Simulation summary

Sr2TiMnO6 [P4/mmm], +2% uniaxial strain along [100], other dimensions held; LAK (remark: not the ground state); highest spin magnetic moment among all atomic sites: 2.733 μB
monoclinic VSeO4 [P2_1/c, no. 14], FM; r2SCAN; highest spin magnetic moment among all atomic sites: 0.701 μB
cubic Ba2TiMnO6 [Fm-3m, no. 225]; PBE (remark: not the ground state); highest spin magnetic moment among all atomic sites: 2.472 μB
orthorhombic Ta2ZrTiO8 [Pmm2, no. 25]; PBEsol; highest spin magnetic moment among all atomic sites: 0.631 μB
tetragonal Cu2MnF4 [P4_122, no. 91]; r2SCAN; highest spin magnetic moment among all atomic sites: 4.600 μB
orthorhombic FeAlF5 [Immm, no. 71]; PBEsol+U; highest spin magnetic moment among all atomic sites: 3.804 μB
W2CrReO12 [Imm2]; PBEsol; highest spin magnetic moment among all atomic sites: 0.355 μB
orthorhombic MgMnF4 [Cmmm, no. 65], lattice parameters set to MgCoF4 values; PBEsol; highest spin magnetic moment among all atomic sites: 4.552 μB
hexagonal LaCo3Ga2 [P6/mmm, no. 191]; PBE; highest spin magnetic moment among all atomic sites: 0.710 μB
orthorhombic Co2Ti4Si2Ge3 [Ibam, no. 72]; PBE; highest spin magnetic moment among all atomic sites: 0.000 μB
cubic Mn2AgO4 [Fd-3m, no. 227]; PBE+U; highest spin magnetic moment among all atomic sites: 3.910 μB
TlMnF3 [Pm-3m], +2.25% uniaxial strain along [001]; r2SCAN; highest spin magnetic moment among all atomic sites: 4.579 μB; energy difference ΔE with respect to the unstrained lattice: 1.796 meV/atom; uniaxial stress (tension positive): 1.881 GPa; vs experiment: unstrained TlMnF3 (Pm-3m): ordered moment = 4.9 μB (for Mn, neutron powder diffraction)
hexagonal Mg2EuCu9 [P6_3/mmc, no. 194]; LDA; highest spin magnetic moment among all atomic sites: 6.466 μB
chromium(III) chloride (CrCl3), nanosheet, biaxial in-plane strain ε = +1%; PBEsol; highest spin magnetic moment among all atomic sites: 2.641 μB; energy difference ΔE with respect to the unstrained lattice: 1.142 meV/atom; avg. in-plane σ2D (tension > 0): 0.480 N/m
hexagonal Rb3Co2Ta3O12 [P-62m, no. 189]; r2SCAN; highest spin magnetic moment among all atomic sites: 2.810 μB
CuNi3O2F6 [P21/c]; PBE+U; highest spin magnetic moment among all atomic sites: 1.870 μB
orthorhombic CuNiCl4 [Cmmm, no. 65]; HSE06 (remark: doubtful); highest spin magnetic moment among all atomic sites: 1.593 μB
rhombohedral manganese sulfide (MnS) [R-3m, no. 166], +3.6% equibiaxial strain in (0001), other strain components zero; LDA; highest spin magnetic moment among all atomic sites: 4.051 μB; harmonic average of the effective mass of holes over crystal directions: 0.291 m₀; vs experiment: unstrained MnS (α, Fm-3m): ordered moment = 5 μB (for Mn, 4.2 K)
hexagonal RbVCl3 [P6_3/mmc, no. 194]; PBE; highest spin magnetic moment among all atomic sites: 2.605 μB; vs experiment: ordered moment = 2.31 μB (for V, extrapolated to 0 K, by neutron scattering)
rhombohedral CdCr3Mn4O12 [R-3, no. 148]; PBE+U; highest spin magnetic moment among all atomic sites: 3.920 μB
monoclinic NaNiHf2F11 [C2/m, no. 12]; PBE+U; highest spin magnetic moment among all atomic sites: 1.860 μB
orthorhombic MnCoF4 [Cmm2, no. 35], +1.6% strain applied along the [010] axis; PBE; highest spin magnetic moment among all atomic sites: 4.548 μB; energy difference ΔE with respect to the unstrained lattice: 0.974 meV/atom; uniaxial stress (tension positive): 1.971 GPa
orthorhombic CrNbS4 [Cmmm, no. 65]; PBEsol (remark: doubtful); highest spin magnetic moment among all atomic sites: 2.249 μB
orthorhombic NaCoPd2Si2 [Imm2, no. 44]; PBE; highest spin magnetic moment among all atomic sites: 0.000 μB
hexagonal LaCo3Ni2In [P6_3/mmc, no. 194]; PBE; highest spin magnetic moment among all atomic sites: 1.400 μB
tetragonal CoZnV4O8 [I-4, no. 82]; PBE+U; highest spin magnetic moment among all atomic sites: 2.660 μB
tetragonal CoCuMo2 [P4/mmm, no. 123], lattice parameters set to CoCuAl2 values; PBEsol (remark: doubtful); highest spin magnetic moment among all atomic sites: 0.947 μB; directionally averaged bare plasma frequency: 5.893 eV; in-plane Drude plasma frequency: 6.363 eV
orthorhombic Li2MnF4 [Cmmm, no. 65], biaxially strained by +2% in the (001) plane; PBE+U; highest spin magnetic moment among all atomic sites: 4.567 μB
cubic nickel(II) sulfide (NiS) [Fm-3m, no. 225], +4.5% strain applied along the [111] axis; PBE; highest spin magnetic moment among all atomic sites: 0.390 μB; energy difference ΔE with respect to the unstrained lattice: 7.123 meV/atom; uniaxial stress (tension positive): 3.922 GPa; vs experiment: unstrained NiS (P63/mmc): ordered moment = 1.5 μB (for Ni, just below the first-order magnetic transition)
CaCo2Si4O12 [C2]; HSE03 (remark: doubtful: differences from other cells or methods may come from unequal k-meshes, smearings or other settings); highest spin magnetic moment among all atomic sites: 3.160 μB
La2FeAlO6 [Fm-3m], at 3 GPa; PBE+U; highest spin magnetic moment among all atomic sites: 4.302 μB
rhombohedral Mn2P2S3Se3 [R3, no. 146], +1% equibiaxial strain in (0001), other strain components zero; rev-vdW-DF2; highest spin magnetic moment among all atomic sites: 4.161 μB; energy difference ΔE with respect to the unstrained lattice: 1.531 meV/atom; average in-plane stress (tensile positive): 1.232 GPa; vs experiment: unstrained MnPS1.5Se1.5 (alloy, layered rhombohedral, MnPSe3 type, R-3): ordered moment = 4.37 μB (for Mn, 15 K, neutron magnetic PDF)